Calculated properties

crystal; space group; case; functional; remark; result; experiment
SnPb7Se8; Fm-3m; ε_biax = +1% in the (001) plane, all other strains zero; HSE06 hybrid DFT; -; "average nearest-neighbor distance ⟨d_NN⟩ 3.072 Å; distance from selenium to the closest atom in its first coordination shell 3.045 Å; maximum first-shell Se–neighbour separation r_max 3.137 Å"; -
OsO4; I-42m; at 4 GPa; rSCAN; -; average electron effective mass 1.68 m_0; -
Ge4RuP4; P1; -2.25% uniaxial strain along [100]; HSE06 hybrid DFT; -; "maximum first-shell P–neighbour separation r_max 2.383 Å; mean transverse normal strain 0.639 %"; -
CdSnO2; Pmm2; at 8 GPa; HISS; doubtful; m_h* (harmonic average over directions) 0.500 m_0; -
Hf3Pd2Al3; P-62m; -1% uniaxial strain along [1-100]; r2SCAN meta-GGA; -; "lattice parameter a 7.075 Å; unit cell dimension c 3.344 Å; crystal density 9.444 g/cm^3; average nearest-neighbor distance ⟨d_NN⟩ 2.749 Å; distance from hafnium to the closest atom in its first coordination shell 2.725 Å; maximum first-shell Hf–neighbour separation r_max 3.344 Å"; -
Ni2Ir2Ge3Si; Pm; -; r2SCAN meta-GGA; -; "crystal density 10.81 g/cm^3; average nearest-neighbor distance ⟨d_NN⟩ 2.396 Å; lattice parameter a 5.245 Å; lattice constant b 3.562 Å; unit cell dimension c 6.145 Å; conventional unit cell angle β 90.20 °"; -
Co7Rh; P-6m2; -1.2% equibiaxial strain in (11-20); r2SCAN meta-GGA; -; "lattice parameter a 5.013 Å; unit cell dimension c 4.011 Å; crystal density 9.684 g/cm^3; average nearest-neighbor distance ⟨d_NN⟩ 2.457 Å; distance from rhodium to the closest atom in its first coordination shell 2.499 Å; maximum first-shell Rh–neighbour separation r_max 2.554 Å"; -
Co5W; Cmmm; -; vdW-DF-cx; -; calculated bandgap 0.00 eV; -
beta-TaLi3O4; C2/c; 10 GPa; mTASK; -; calculated direct band gap 5.894 eV; TaLi3O4 (C2/c) at ambient pressure: smallest direct gap = 4.85 eV (diffuse reflectance)
Al2Ga3InMn6; Cm; -; DFT-LDA; doubtful: it includes the strain energy of another functional's geometry; E_form 0.01 eV per atom; -
NbTi4CN4; R3m; -; MACE-MPA-0 (machine-learned potential); without LO-TO splitting; ω_max(Γ) 636 1/cm; -
PbSnLa4O10; P2/m; uniaxial [010] strain of +3%; r2SCAN meta-GGA; -; average electron effective mass 0.45 m_0; -
Sr2OTe; P4/nmm; 6 GPa; GGA-PBEsol; -; calculated direct band gap 1.574 eV; -
ZrSnSSe3; -; sheet, -1% uniaxial strain in its plane, at right angles to a shortest lattice vector; GGA-PBEsol; -; electron work function 5.85 eV; -
N; P63/mmc; 0.5 GPa; r²SCAN+D3(BJ); -; average electron effective mass 1.50 m_0; -
Ba2GeS3; C2/c; -; GGA-PBEsol; doubtful; m_h* (harmonic average over directions) 1.416 m_0; -
Ag8Hf; I4/mmm; -; r2SCAN meta-GGA; without LO-TO splitting; ω_max(Γ) 144 1/cm; -
Ta2NiO6; Cmmm; -; PBEsol+SOC; not the ground state; total magnetic moment per atom 0.22 Bohr magnetons per atom; -
PbZrSr2O6; Pmma; -; TM; -; average electron effective mass 0.40 m_0; -
Fe3RhTa4; P4/mmm; under +1.5% shear between [100] and [001]; CHGNet 0.3.0 (machine-learned potential); -; "strain energy 0.267 meV atom⁻¹; shear stress component 0.467 GPa"; -
PbSn3Pd8; Pm; uniaxial [100] strain of -1%; PET-OMat-S (machine-learned potential); -; "strain energy 0.308 meV atom⁻¹; uniaxial stress (+ tensile, − compressive) -0.575 GPa"; -
GaB3N4; Imm2; 8 GPa; rev-vdW-DF2; -; volume 9.1 Å^3/atom; -
C14H18Ag2Cl4N2; C2/m; +3% biaxial strain in the (001) plane; MACE-MPA-0+D3(BJ) (machine-learned potential); -; volume 11.6 Å^3/atom; -
orthorhombic Ni2Si; -; uniaxial [010] strain of -1%; r2SCAN meta-GGA; -; volume 10.6 Å^3/atom; unstrained Ni2Si (Pnma): volume = 10.92 Å³/atom (diffraction)